PBE run on (110)-oriented rutile GeO2 surface [#136], 15.9 Å film finished: computed band gap = 1.23 eV [lab value: bulk GeO2 (rutile, P42/mnm): band gap = 4.68 eV (10 K, optical absorption)]
LDA run on NbSnS2Se2 [#10] finished: computed band gap = 0.00 eV
HSE06 run on Sn4Si3GeO16 [#44] finished: computed band gap = 3.32 eV
PBEsol run on zirconium titanium oxide (ZrTiO4) [#31] finished: computed band gap = 3.34 eV [lab value: ZrTiO4 (alloy, Pbcn): band gap = 3.65 eV (diffuse reflectance at room temperature)]